DFT results

crystal	space group	functional	calculated E_gap [eV]	experiment
F4 Pb2 Se1 Zn1	Imm2, no. 44	hybrid DFT (HSE06)	2.9	-
ordered W₀.₅Mo₀.₅O₃	R3, no. 146	hybrid DFT (HSE06)	3.6	-
Cu1 Ga1 O5 Sc2	P6̄m2, no. 187	DFT (r2SCAN)	2.2	-
S4 Sn1 Tl2 Zn1	I4̄2m, no. 121	hybrid DFT (HSE06)	1.4	-
Mo1 O4 Zn1	C2/m, no. 12	hybrid DFT (HSE06)	4.9	Mo1 O4 Zn1 (wolframite, P2/c): band gap 3.22 eV
Bi3 Sb1 Sr8 Te2	Pm, no. 6	hybrid DFT (HSE06)	0.7	-
As1 Be4 Gd1 Hg15 Se19	P1, no. 1	hybrid DFT (HSE06)	0.9	-
LiTaO3	Pnma	hybrid DFT (HSE06)	4.3	LiTaO3 (R3c): band gap 4.7 eV
Ge1 Ta2 Te4	P2₁/c, no. 14	r2SCAN+rVV10	0.0	-
Na1 P1 Sn1	R3̄m, no. 166	hybrid DFT (HSE06)	1.1	Na1 P1 Sn1 (P63mc): band gap 0.95 eV (powder, diffuse reflectance)
Hg2 O7 Ta2	Imma, no. 74	DFT (r2SCAN)	1.0	Hg2 O7 Ta2 (Fd-3m): band gap 1.8 eV (n-type electrode)
GdI3	R-3	r2SCAN+rVV10	2.5	-
As7 Mg16 N24 Tc1	Pm, no. 6	r2SCANh	1.2	-
Be1 Hg1 O2	P2₁, no. 4	DD-r2SCANH with spin-orbit coupling	3.1	-
Ag7 Ga1 Mn1 Se8 Sn3 Te4	P1, no. 1	hybrid DFT (HSE06)	1.0	-
InGa3Se5	C2	hybrid DFT (HSE06)	2.2	-